When NbWSe2S2 (P3m1) (4 + 4 superlattice) is calculated with PBE+D3(BJ) (remark: doubtful), the density of states within about 0.4 eV of the Fermi level is 0.396 states/eV per atom.
When a sheet of HfSe2 is calculated with DFT-PBE, the electron affinity is 4.95 eV.
When a 2D slab of molybdenum telluride (MoTe2) (two layers, parallel, Te over Te) is calculated with HSE06@PBE, the ionization potential is 4.95 eV.
We ran r2SCAN+D3(BJ) on niobium molybdenum sulfide (NbMoS4) (Cm) and found that its lattice constant a is 12.16 Å, its lattice constant b is 3.260 Å, its lattice constant c is 5.660 Å, its density is 4.751 g/cm³, its mean distance to the nearest neighbour is 2.419 Å and its β of the conventional cell is 99.05 °.
We ran DFT-PBEsol on Mg2SnGeO6 (Cm) (1 + 1 superlattice) and found that its mean electron effective mass is 0.26 electron masses.
We ran DFT-r2SCAN on a 2D slab of MoSSe (two layers, parallel, Se over a hollow) (remark: doubtful) and found that its electron affinity is 5.03 eV.
We ran optB88-vdW on Pb2CSi (R3m) and found that its calculated band gap is 0.00 eV.
When the Zn-Fe-Co compound ZnFeCo2 (P4/mmm) is calculated with DFT-PBEsol, the net magnetic moment is 1.25 μB per atom.
We ran optB86b-vdW on the Li-Al-Ag compound Li2Al3Ag3 (Pmmn) (2 + 2 superlattice) and found that its density of states within about 0.4 eV of the Fermi level is 0.287 states/eV per atom.
When zirconium oxide (Zr3O) (P6322) is calculated with RPBE (remark: doubtful: it includes the strain energy of another functional's geometry), the formation energy is -1.29 eV per atom.
When a 2D slab of gallium telluride (GaTe) (two layers, parallel, Te over a hollow) is calculated with DFT (LDA) (remark: doubtful), the electron affinity is 4.27 eV.
When Zr4H7O (P-43m) is calculated with DFT-PBE (remark: doubtful), the density of states within about 0.4 eV of the Fermi level is 0.297 states/eV per atom.
We ran PBE+D3(BJ) on a 2D slab of tin zinc selenide (SnZnSe2) and found that its formation energy is -0.33 eV per atom.
We ran PBE+D3 on zinc-blende AlP (F-43m) and found that its mean electron effective mass is 0.32 electron masses.
When a 2D slab of Bi2SeTe2 (two layers, parallel, Te over Bi) is calculated with DFT-r2SCAN, the ionization potential is 5.30 eV.
We ran DFT-r2SCAN on magnesium copper tin antimonide (Mg2Cu2SnSb) (P-4m2) (1 + 1 superlattice) and found that its density of states within about 0.4 eV of the Fermi level is 0.241 states/eV per atom.
We ran B3LYP+D3(BJ)-ATM on gadolinium scandium oxide (GdScO3) (P3m1) (1 + 1 superlattice) and found that its largest spin moment on one atom is 6.834 μB.
We ran DFT-PBEsol on the Fe-Ni-Pt compound Fe2NiPt (Pmmm) and found that its density of states within about 0.4 eV of the Fermi level is 0.799 states/eV per atom, its spin polarisation near the Fermi level is -35.60 % and its largest spin moment on one atom is 2.688 μB.
We ran DFT-r2SCAN on a sheet of MoSeTe (two layers, turned 180°, Te over Se) and found that its calculated band gap is 0.80 eV.
When La2Br3Cl3 (P-6) (1 + 1 superlattice) is calculated with DFT-PBEsol, the volume is 27.8 Å³ per atom.
We ran SevenNet-l3i5 (machine-learned potential) on KNaTaNbO6 (R3) (2 + 2 superlattice) and found that its volume is 13.1 Å³ per atom.
We ran DFT-PBEsol on MgCdZn2O4 (P3m1) (1 + 1 superlattice) and found that its mean electron effective mass is 0.14 electron masses.
When ThCr2Si2-type SrCo2P2 (I4/mmm) is calculated with MACE-MPA-0 (machine-learned potential), the volume is 16.8 Å³ per atom. In experiments on SrCo2P2 (I4/mmm), the volume is 16.71 Å³/atom (diffraction).
We ran DFT-PBE on α-Co (P63/mmc) and found that its density of states within about 0.4 eV of the Fermi level is 0.893 states/eV per atom, its spin polarisation near the Fermi level is -59.23 % and its largest spin moment on one atom is 1.592 μB. In the lab, Co (P63/mmc) shows an ordered moment of 1.71 μB (powder, for Co).